{"formula": "Ir2Rh", "sg": "Immm, #71", "case": "(001) slab, thickness t = 8.1 Å", "xc": "v2-sregTM", "DOS within ~0.2 eV of E_F [states/eV per atom]": 1.343}
{"formula": "M-type LuTaO4", "case": "Ni incorporated on the Ta sublattice, 1 out of 4", "xc": "DFT (r2SCAN)", "energy of substitution [eV]": 10.84}
{"formula": "Heusler HfNi2Sn", "case": "Ti incorporated on the Hf sublattice, 1 out of 8", "xc": "MS0", "remark": "doubtful: it includes the strain energy of another functional's geometry", "energy of substitution [eV]": 0.15}
{"formula": "NiS", "sg": "P42/mmc, #131", "xc": "DFT (r2SCAN)", "calculated electronic band gap [eV]": 0.00, "experiment": "NiS (hexagonal NiAs-type, low-temperature phase, P63/mmc): band gap = 0.15 eV (single crystal, optical reflectivity)"}